According to PET-MAD-S 1.6 (machine-learned potential), Mg3Y3CuSi2 (P-62m) has a bulk modulus of 66 GPa. At the DFT-r2SCAN level, IrCr2SbO8 (Cmmm) (-0.75% uniaxial strain along [001]) (remark: doubtful) shows a theoretical band gap of 0.00 eV. According to MACE-MPA-0 (machine-learned potential), W7Ni (I4/mmm) has an elastic constant C44 of 104.1 GPa, a Poisson's ratio (Hill average) of 0.356, a longitudinal speed of sound in a polycrystal of 4.821 km/s, a transverse speed of sound in a polycrystal of 2.276 km/s and an elastic Debye temperature of 305.8 K. At the DFT-HSE06 level, InB2N3 (P6_3/m) (at 3 GPa) shows a theoretical band gap of 2.73 eV. At the DFT-r2SCAN level, PtCu3 (P4/nmm) shows a volume of 12.5 Å³ per atom. According to BEEF-vdW, HfCoGe (Pnma) has a volume of 15.3 Å³ per atom. According to DFT-PBEsol, TiFe4In (F-43m) (+2.4% biaxial strain in the (111) plane, other dimensions held) (remark: doubtful) has a mean distance to the nearest neighbour of 2.536 Å, a shortest distance from In to its first shell of neighbours of 2.814 Å and a longest distance from In to its first shell of neighbours of 2.977 Å. According to WC, H3GaNF3 (Aem2) (+0.75% biaxial strain in the (010) plane) has a volume of 9.0 Å³ per atom. Experiment gives unstrained H3GaNF3 (Aem2) a volume of 9.14 Å³/atom (diffraction). According to DFT-HSE06, In2AlSbAs2 (P-3m1) has a density of states within about 0.2 eV of the Fermi level of 0.347 states/eV per atom. According to PET-OMAD-S (machine-learned potential), Ag7Zn3 (C2/m) (-2% biaxial strain in the (001) plane) has an energy relative to the unstrained cell of 3.937 meV/atom and a mean in-plane stress, positive in tension of -2.003 GPa. According to DFT-r2SCAN, MgPd4Au4 (I4/mmm) has a density of states within about 0.2 eV of the Fermi level of 0.381 states/eV per atom. At the DD-RSH-CAM level, Mg2GeO4 (I4/mmm) shows a theoretical band gap of 5.92 eV. In experiments on Mg2GeO4 (spinel, Fd-3m), the optical gap is 5.1 eV (film, spectroscopic ellipsometry). According to SevenNet-0 (machine-learned potential), In4GaPAs4 (Imm2) has a shear modulus (Hill average) of 20.51 GPa, a Young's modulus (Hill average) of 53.72 GPa, a Poisson's ratio (Hill average) of 0.310, a Vickers hardness (empirical estimate) of 3.096 GPa, a longitudinal speed of sound in a polycrystal of 3.793 km/s and a transverse speed of sound in a polycrystal of 1.991 km/s. At the SevenNet-l3i5 (machine-learned potential) level, IrFeBi2O8 (Cmmm) shows a volume of 13.5 Å³ per atom. According to LAK, wolframite InTaO4 (P2/c) (-1% uniaxial strain along [100]) has a mean electron mass of 1.11 electron masses. At the DFT-r2SCAN level, Y2Zn2Cd (P4/mbm) (on the lattice of Y2Zn2In) (remark: doubtful) shows a density of states within about 0.2 eV of the Fermi level of 0.922 states/eV per atom. According to DFT-PBEsol, LaSc2ZnN (P4/mmm) has an energy of formation of -0.82 eV per atom. According to vdW-DF2, LaW2Si2C (P4/mmm) has an energy of formation of -0.27 eV per atom. According to r2SCAN+rVV10, Ca4SnSiO8 (Cmmm) (on the lattice of Ca4SiGeO8) has a theoretical band gap of 4.81 eV. According to DFT (LDA), Mg2AgAlTe4 (I-42m) (remark: doubtful: it includes the strain energy of another functional's geometry) has an energy of formation of -0.55 eV per atom. According to MACE-MPA-0 (machine-learned potential), RhNi3Cu3Al (R3m) (remark: without LO-TO splitting) has a top optical phonon of 312 cm⁻¹. At the HSEsol level, Heusler Ni2CuSn (-1% biaxial strain in the (111) plane) shows a theoretical band gap of 0.00 eV. According to DFT-r2SCAN, Sr2NiTaO6 (Fm-3m) (spins ferromagnetic) has a volume of 12.1 Å³ per atom. At the MS0 level, Au2AgSb (P4/mmm) shows a density of states within about 0.2 eV of the Fermi level of 0.305 states/eV per atom and a mean Fermi velocity of 10.48 10⁵ m/s.